| Crystal | Space group | Case | measured | Functional | Remark | Result |
|---|---|---|---|---|---|---|
| Zr-Co compound Zr$_2$Co | I4/mcm | - | volume = 18.62 Å³/atom (diffraction) | MACE-MPA-0 (machine-learned potential) | - | volume 18 A^3/atom |
| BAl3Sb4 | R3m | - | - | PBEsol | - | DOS within ~0.2 eV of E$_F$ 0.036 states/eV per atom |
| Rb4AuBr3 | Cmmm | - | - | MACE-MPA-0 (machine-learned potential) | - | G$_H$ 6.63 GPa; E$_{VRH}$ 16.94 GPa; Voigt-Reuss-Hill Poisson ratio ν$_{VRH}$ 0.277; longitudinal sound velocity v$_l$ (polycrystalline) 2.373 km/s; v$_t$ (polycrystal) 1.317 km/s; elastic-constant Debye temperature T$_D$ 125.4 K |
| R-Nb$_2$O$_5$ | - | uniaxial strain ∥ [010]: -1% | unstrained Nb2O5 (phase not stated): band gap = 3.4 eV (approximate) | LDA | - | calculated energy band gap 1.9 eV |
| ordered Si$_{0.5}$Ge$_{0.125}$Sn$_{0.375}$ | Cmm2 | - | - | GFN1-xTB (tight binding) | doubtful: this method may have relaxed the cell to another structure than the given one; without LO-TO splitting | highest-frequency Γ mode without LO–TO splitting 457 1/cm |
| Al2 N1 P1 | Pmn2$_1$ | - | - | HSE06 | - | calculated energy band gap 1.1 eV |
| Sc-Au compound ScAu$_5$ | P4/mmm | using the YAu$_5$ cell parameters | - | PBEsol | - | DOS within ~0.2 eV of E$_F$ 0.388 states/eV per atom; orientationally averaged unscreened plasma frequency 5.242 eV; intraband plasma frequency ω$_p$ (E ∥ ab) 5.458 eV; ħω_p,c 4.780 eV; ρ × λ (directional average) 13.07 10⁻¹⁶ Ω m²; basal-plane ρλ 12.74 10⁻¹⁶ Ω m² |
| ordered Mg$_{0.5}$Cd$_{0.5}$O | R3m | - | - | LDA | - | conduction-band effective mass 0.18 m_0 |
| CsCl-type CoSi | Pm-3m | - | CoSi (B20 cubic, P213): highest zone-centre phonon = 423.4 cm⁻¹ (single crystal, 40 K, inelastic neutron scattering) | LDA | without LO-TO splitting | highest-frequency Γ mode without LO–TO splitting 286 1/cm |
| Sc-Pt-Pb compound ScPt$_2$Pb | Fm-3m | - | - | LDA | - | volume 18 A^3/atom |
| Hf-Pd-Cu-Sn compound HfPdCuSn$_2$ | I-4m2 | - | - | PBEsol | - | volume 19 A^3/atom |
| InAl4N5 | R-3m | at 12 GPa | - | r2SCAN | without LO-TO splitting | highest-frequency Γ mode without LO–TO splitting 858 1/cm |
| ordered Ti$_3$Ge$_{0.5}$Si$_{0.5}$ | P-6m2 | - | - | r2SCAN+SOC | - | DOS within ~0.2 eV of E$_F$ 0.829 states/eV per atom |
| copper indium telluride (Cu$_5$InTe) | P4/mmm | using the Ni$_5$InTe cell parameters | - | HSE06 | - | DOS within ~0.2 eV of E$_F$ 0.187 states/eV per atom |
| Sc-Nb-Cr compound ScNbCr$_4$ | F-43m | - | - | PBEsol | - | B$_0$ 205 GPa |
| BaTiP2O8 | P-3m1 | - | - | r2SCAN+D3(BJ) | - | static dielectric constant 14 |